Simulation summary

GGA-PBEsol predicts that Al8P5As3 (Pm) has a hole mass (harmonic mean over directions) of 0.349 m_e. GFN1-xTB (tight binding) predicts that MoIr9 (P-6m2) has a bulk modulus of 188 GPa. PBE+D3(BJ) gives AlAsO4 (P3_221) (lattice parameters set to AlPO4 values) a mean electron mass of 0.51 m_e. PET-MAD-S 1.6 (machine-learned potential) predicts that TiPdAgSi (F-43m) has a volume of 15.0 Å³/atom. In the lab, LaOCl (P4/nmm) shows a volume of 19.46 Å³/atom (diffraction). GGA-PBEsol predicts that LaOCl (P4/nmm) has a volume of 18.9 Å³/atom. DFT-LDA gives CoCu (P63/mmc) a net moment of 0.77 μB/atom. MACE-MPA-0 (machine-learned potential) gives CdScS2Cl (P2/m) a volume of 24.6 Å³/atom. rev-vdW-DF2 gives YAl5N6 (P-3m1) (pressurized to 12 GPa) a volume of 9.0 Å³/atom. PET-MAD-S 1.6 (machine-learned potential) gives CsKY2Cd2N4 (I-42m) ((001) plane strained biaxially by -1.6%) a volume of 23.3 Å³/atom. GGA-PBE predicts that HfZrSn2O8 (Cmm2) has an energy of formation of -2.50 eV/atom. MACE-MPA-0 (machine-learned potential) gives Ta3Nb3Pb2 (Pmm2) a bulk modulus of 156 GPa. rev-vdW-DF2 gives SnCuO2 (P4mm) a bulk modulus of 41 GPa. rSCAN gives CoCuSi2 (Pmc21) a calculated band gap of 0.00 eV. RPBE predicts that LaRu2P2 (I4/mmm) has a density of states within about 0.2 eV of the Fermi level of 0.493 states/eV per atom. When ZrSi (Cmcm) is measured, the volume is 17.49 Å³/atom (diffraction). MACE-MPA-0 (machine-learned potential) gives ZrSi (Pm-3m) a volume of 18.5 Å³/atom. GGA-PBE predicts that an isolated sheet of WMoS4 (both in-plane lattice constants changed by +2%) has a calculated smallest direct gap of 1.510 eV.